At the PBE level, TaNbN2 (P-6m2) (+3% biaxial strain in the (11-20) plane, other dimensions held) (remark: without LO-TO splitting) shows a top optical phonon of 570 cm-1.
According to PBE0@PBE, AlTaO4 (Cmmm, No. 65) has a computed smallest direct gap of 4.486 eV.
At the LDA level, molybdite (MoO3) shows a volume of 11.9 Å³/atom. As measured, MoO3 (Pnma) has a volume of 12.69 Å³/atom (diffraction).
According to PBEsol, Cs4ZnCl6 (Im-3m, No. 229) (-3% uniaxial strain along [001]) has a volume of 39.6 Å³/atom.
According to PBE, CuAu3 (Pm-3m, No. 221) has a density of 16.19 g/cm³, a mean distance to the nearest neighbour of 2.874 Å, a lattice constant a of 4.064 Å and a mean distance from the Cu site to its 12 nearest neighbours of 2.874 Å. In experiments on CuAu3 (Pm-3m), a = 3.985 Å (cP4).
According to LDA, K2Ca2AsSb (P4mm, No. 99) has a bulk modulus of 23 GPa.
According to PBE, Ta2NbN3 (P-62m, No. 189) has a volume of 11.4 Å³/atom.
At the rigid-ion Morse (force field) level, clinopyroxene MgGeO3 (C2/c, No. 15) (at 4.5 GPa) shows a volume of 10.9 Å³/atom. Measurements on MgGeO3 (C2/c) at ambient pressure find a volume of 10.88 Å³/atom (293 K, diffraction).